DFT results

YScN2 (space group P4/mmm, No. 123) (uniaxial strain ε = +2% along [110]) was studied in PBEsol (remark: without LO-TO splitting), where its highest zone-center phonon frequency equals 527 cm⁻¹. Within GFN1-xTB (tight binding), In3GaP4 (space group P-4m2) (-0.8% biaxial strain in the (001) plane) (remark: without LO-TO splitting) is found to have a highest zone-center phonon frequency of 365 cm⁻¹. Within PBE, SnGe (space group F-43m, No. 216) (P = 1.5 GPa) (remark: without LO-TO splitting) is found to have a highest zone-center phonon frequency of 225 cm⁻¹. Within PET-OMAD-S (machine-learned potential), Al6P5As (space group Cm, No. 8) (remark: without LO-TO splitting) is found to have a highest zone-center phonon frequency of 438 cm⁻¹. Within MACE-MPA-0 (machine-learned potential), MnCo3 (space group Pmmm, No. 47) (remark: without LO-TO splitting) is found to have a highest zone-center phonon frequency of 194 cm⁻¹. Within PBE+D3(BJ), ScSbTe3 (space group P3m1, No. 156) (remark: without LO-TO splitting) is found to have a highest zone-center phonon frequency of 294 cm⁻¹. TiNiSi (space group F-43m, No. 216) was studied in PBEsol (remark: without LO-TO splitting), where its highest zone-center phonon frequency equals 345 cm⁻¹. Within PBEsol, K2PdO2 (space group Immm, No. 71) (remark: without LO-TO splitting) is found to have a highest zone-center phonon frequency of 522 cm⁻¹. Within PBEsol, MgZn2O3 (space group P3m1) (at 12 GPa) (remark: without LO-TO splitting) is found to have a highest zone-center phonon frequency of 640 cm⁻¹. Al2AsSb (space group P3m1, No. 156) (biaxially strained by -2% in the (0001) plane) was studied in r2SCAN (remark: without LO-TO splitting), where its highest zone-center phonon frequency equals 384 cm⁻¹. GaInN2 (space group P3m1) was studied in PBEsol (remark: without LO-TO splitting), where its highest zone-center phonon frequency equals 645 cm⁻¹. Within LCBOP (force field), a sheet of C (+1.2% uniaxial strain in its plane, at right angles to a shortest lattice vector) (remark: without LO-TO splitting) is found to have a highest zone-center phonon frequency of 1505 cm⁻¹. InGaSeTe (space group Ima2, No. 46) was studied in PBE (remark: without LO-TO splitting), where its highest zone-center phonon frequency equals 244 cm⁻¹. GeSi5 (space group I-4m2) was studied in PBEsol (remark: without LO-TO splitting), where its highest zone-center phonon frequency equals 496 cm⁻¹. CsCl-type TaMo was studied in AM05 (remark: without LO-TO splitting), where its highest zone-center phonon frequency equals 230 cm⁻¹. Within PET-OMAD-S (machine-learned potential), Mg3Bi2 (space group Pn-3m, No. 224) (remark: without LO-TO splitting) is found to have a highest zone-center phonon frequency of 271 cm⁻¹. Within PET-OMat-S (machine-learned potential), TaHf2C2Si (space group P3m1, No. 156) (remark: without LO-TO splitting) is found to have a highest zone-center phonon frequency of 646 cm⁻¹. Within PBE, ScAlN2 (space group C2/m) (remark: without LO-TO splitting) is found to have a highest zone-center phonon frequency of 690 cm⁻¹. Within PET-OMat-S (machine-learned potential), ZrMoN2 (space group P-6m2, No. 187) (remark: without LO-TO splitting) is found to have a highest zone-center phonon frequency of 560 cm⁻¹. As measured, unstrained Si (4-layer polytype, P63/mmc) has a highest zone-centre phonon of 516 cm⁻¹ (powder, Raman at room temperature). Within r2SCAN, hexagonal diamond Si (space group P63/mmc, No. 194) (biaxially strained by +2.4% in the (0001) plane) (remark: without LO-TO splitting) is found to have a highest zone-center phonon frequency of 503 cm⁻¹. BaSrF4 (space group P4/nmm, No. 129) (biaxially strained by -0.5% in the (001) plane) was studied in PBEsol (remark: without LO-TO splitting), where its highest zone-center phonon frequency equals 355 cm⁻¹. InAu2N (space group P4/mmm, No. 123) was studied in SevenNet-l3i5 (machine-learned potential) (remark: doubtful: it relaxed to a cell whose proportions differ from the given one's by over 8%; without LO-TO splitting), where its highest zone-center phonon frequency equals 482 cm⁻¹. Within MACE-MPA-0 (machine-learned potential), CaYScO4 (space group I4mm, No. 107) (remark: without LO-TO splitting) is found to have a highest zone-center phonon frequency of 681 cm⁻¹. Mg3ZnO4 (space group Pm-3m, No. 221) (+1.2% [001]/[110] shear strain) was studied in rigid-ion Morse (force field) (remark: without LO-TO splitting), where its highest zone-center phonon frequency equals 655 cm⁻¹.